[r2SCAN+rVV10] Na3LaU2Se6 (C2/m): other spins edge below the valence band top = 2.23 eV, other spins edge above the conduction band bottom = 0.36 eV
[DFT-r2SCAN] trititanium aluminide (Ti3Al) (Pmmn): bulk modulus = 108 GPa; vs observed: Ti3Al (P63/mmc): bulk modulus = 113 GPa
[r2SCAN+U] RbCrMo2O8 (P-3): energy above hull = 0.0 meV/atom, density = 3.76 g/cm³
[DFT-r2SCAN] Ba2Pt4CuIn3 (P-4m2): states at the Fermi level per eV per atom of its element (Ba 5d) = 0.45, states at the Fermi level per eV per atom of its element (Pt 5d) = 0.25, states at the Fermi level per eV per atom of its element (Cu 3d) = 0.11, states at the Fermi level per eV per atom of its element (In 5s) = 0.095, states at the Fermi level per eV per atom of its element (In 5p) = 0.57